Calculated properties

| crystal | space group | case | functional | result | measured |
|---|---|---|---|---|---|
| Rb₂InMnF₆ | P-3m1 | - | r2SCAN | net spin moment 0.00 μ_B/atom | - |
| h-BN | P6₃/mmc | +0.5% uniaxial strain parallel to [1-100] | PBE0 | computed smallest valence-to-conduction band gap at the same k-point 5.540 eV | BN (hexagonal layered, P63/mmc): smallest direct gap = 6.36 eV (film, 300 K, photocurrent excitation spectroscopy) |